First-principles data

GeBiSbTe₄, Au-for-Ge substitution (Au_{Ge}) in a sheet, substitution level 1/4 | PBE | computed largest energy gap near the Fermi level: 0.445 eV | computed occupied-unoccupied gap: 0.000 eV
LiAlS₂ (lithium aluminum disulfide) [R3m], Pb-for-Al substitution (Pb_{Al}), substitution level 1/7 | PBE | computed largest energy gap near the Fermi level: 1.740 eV | computed occupied-unoccupied gap: 0.066 eV
tin silicide (SnSi₇) [Amm2], neutral Si-on-Sn antisite (Si_{Sn}), calculated in a cell of 32 atoms | PBEsol | computed largest energy gap near the Fermi level: 0.299 eV | computed occupied-unoccupied gap: 0.299 eV
beta-GaS [P63/mmc] | PBE0@PBE | computed largest energy gap near the Fermi level: 3.000 eV | computed occupied-unoccupied gap: 3.000 eV [expt.: band gap = 2.5 eV]
LiF (lithium fluoride) [Fm3̄m], neutral Li monovacancy (V_{Li}), calculated in a cell of 32 atoms | r²SCAN | computed largest energy gap near the Fermi level: 10.29 eV | computed occupied-unoccupied gap: 0.000 eV [expt.: undoped LiF (Fm-3m): band gap = 13.7 eV (single crystal, optical absorption)]
Ga₂AlAsSb₂ [P2₁], In-for-Ga substitution (In_{Ga}) (next to 4 Sb), substitution level 1/8 | r2SCAN0 (remark: doubtful) | computed largest energy gap near the Fermi level: 1.307 eV | computed occupied-unoccupied gap: 1.307 eV
InGaAl2N4 [Pm] | AM05 | computed largest energy gap near the Fermi level: 1.912 eV | computed occupied-unoccupied gap: 1.912 eV
Sn2GeSeTe2 [P3m1] | rSCAN | computed largest energy gap near the Fermi level: 0.482 eV | computed occupied-unoccupied gap: 0.482 eV
Al3PSb2 [Imm2] | PBE0 | computed largest energy gap near the Fermi level: 2.247 eV | computed occupied-unoccupied gap: 2.247 eV
lutetium scandium nitride (Lu₃Sc₂N₅) [R3̄m], O-for-N substitution (O_{N}) (site 1 of 3), x_O = 6.67% | AM05 | computed largest energy gap near the Fermi level: 0.228 eV | computed occupied-unoccupied gap: 0.000 eV
tetragonal spinel trimanganese tetraoxide | PBE+U | computed largest energy gap near the Fermi level: 1.167 eV | computed occupied-unoccupied gap: 1.167 eV
Ca4Te3Se [Pm-3m] | PBEsol | computed largest energy gap near the Fermi level: 1.454 eV | computed occupied-unoccupied gap: 1.454 eV
alpha-cristobalite GeO2 [P41212], Al substituting for Ge, 1 in 8 | PBEsol+D3(BJ) | computed largest energy gap near the Fermi level: 2.970 eV | computed occupied-unoccupied gap: 0.000 eV [expt.: undoped GeO2 (rutile, P42/mnm): band gap = 4.6 eV (single crystal, spectroscopic ellipsometry)]
Ge₃Si₃N₈ [P6̄] | revTPSS | computed largest energy gap near the Fermi level: 3.347 eV | computed occupied-unoccupied gap: 3.347 eV
CdZn2S3 [P3m1] | PBEsol | computed largest energy gap near the Fermi level: 1.406 eV | computed occupied-unoccupied gap: 1.406 eV
gallium aluminum nitride (GaAl₅N₆) [P31m], O-for-N substitution (O_{N}) (site 3 of 3), x_O = 16.7% | r2SCAN+D3(BJ) | computed largest energy gap near the Fermi level: 3.661 eV | computed occupied-unoccupied gap: 0.000 eV
MgHg2Zn3S6 [Cm] | HSE06@PBE | computed largest energy gap near the Fermi level: 2.037 eV | computed occupied-unoccupied gap: 2.037 eV
sodium lithium gallium arsenide (Na₂LiGaAs₂) [Cmce], Ge-for-As substitution (Ge_{As}) (site 1 of 2), substitution level 1/8 | HSE06 (remark: doubtful: a missing or small moment may come from starting with too little spin, or none) | computed largest energy gap near the Fermi level: 0.950 eV | computed occupied-unoccupied gap: 0.000 eV | total spin moment m_s of the cell: 0.000 Bohr magnetons | largest local spin magnetic moment μ_spin: 0.000 Bohr magnetons
Ga3AlN4 [P3m1], neutral Al interstitial, 32-atom cell | WC | computed largest energy gap near the Fermi level: 1.368 eV | computed occupied-unoccupied gap: 0.000 eV [expt.: Al0.25Ga0.75N (alloy): optical gap = 4.2 eV (film, nanostructure, 10 K, approximate absorption edge, waveguide layer in GaN quantum dot heterostructure, photoluminescence excitation)]
W2S3Se [R3m] | GFN1-xTB (tight binding) (remark: doubtful: it relaxed to a cell whose proportions differ from the given one's by over 8%) | computed largest energy gap near the Fermi level: 1.522 eV | computed occupied-unoccupied gap: 1.522 eV
SnGe₂SeTe₂ [P3m1] | PBE | computed largest energy gap near the Fermi level: 0.449 eV | computed occupied-unoccupied gap: 0.449 eV
indium gallium aluminum nitride (InGa₂Al₂N₅) [Cm], neutral In-on-Al antisite (In_{Al}) (site 2 of 2), calculated in a cell of 30 atoms | HSE06@PBE | computed largest energy gap near the Fermi level: 2.153 eV | computed occupied-unoccupied gap: 2.153 eV
indium gallium aluminum nitride (InGaAlN₃) [P3m1] | PBE | computed largest energy gap near the Fermi level: 0.555 eV | computed occupied-unoccupied gap: 0.555 eV
SiCO4 [C2221], B substituting for Si, 1 in 4 | PBEsol | computed largest energy gap near the Fermi level: 6.489 eV | computed occupied-unoccupied gap: 0.106 eV